First-principles data

Formula	Space group	System	Theory	Remark	ω<sub>max</sub>(Γ) [cm^-1]	measured
Ga<sub>2</sub>La<sub>6</sub>NO	Fm-3m, cubic	-	DFT (PBEsol)	without LO-TO splitting	391	-
AlV<sub>2</sub>	I4/mmm, tetragonal	-	DFT-LDA	without LO-TO splitting	359	-
Pb7SnSe8	P4/mmm	-	DFT (PBEsol)	without LO-TO splitting	135	-
AsCs<sub>2</sub>F<sub>6</sub>Rb	Fm-3m, cubic	+0.8% uniaxial strain along [110]	hybrid DFT (HSE06)	without LO-TO splitting	478	-
Ga<sub>2</sub>SSe	P3m1, trigonal	-	rVV10	without LO-TO splitting	319	GaSe0.5S0.5 (alloy, layered hexagonal, P63/mmc): highest zone-centre phonon 340 cm⁻¹ (Raman spectroscopy)
Sb4GaNAs4	I-4	-	DFT (r2SCAN)	without LO-TO splitting	383	-
O<sub>2</sub>RbSc	P6<sub>3</sub>/mmc, hexagonal	at 6 GPa	rev-vdW-DF2	without LO-TO splitting	609	-
AlCo<sub>2</sub>Fe	Fm-3m, cubic	-1.5% uniaxial strain along [111]	DFT (r2SCAN)	without LO-TO splitting	381	-
Mg<sub>5</sub>O<sub>6</sub>Zn	P4/mmm, tetragonal	-	DFT (PBEsol)	without LO-TO splitting	648	-
Pd<sub>2</sub>Ta	I4/mmm, tetragonal	-	DFT (r2SCAN)	without LO-TO splitting	218	-
CsCuC2	P4/mmm	on the lattice of RbCuC2	SG4	without LO-TO splitting	1962	unstrained CsCuC2 (P42/mmc): highest zone-centre phonon 1945 cm⁻¹ (powder, Raman)
GeMo<sub>2</sub>Si<sub>3</sub>	C2, monoclinic	-	MACE-MPA-0 (machine-learned potential)	without LO-TO splitting	357	-
Au2S	Pn-3m	at 1 GPa	DFT (PBEsol)	without LO-TO splitting	417	-
Ge<sub>3</sub>Pb<sub>2</sub>Si	Cm, monoclinic	-	PET-MAD-S 1.6 (machine-learned potential)	without LO-TO splitting	365	-
Al<sub>2</sub>As<sub>5</sub>Ga<sub>3</sub>	R3m, rhombohedral	-	DFT (PBEsol)	without LO-TO splitting	376	-
CuGaLaPd	R3m, rhombohedral	-	MACE-MPA-0 (machine-learned potential)	without LO-TO splitting	188	-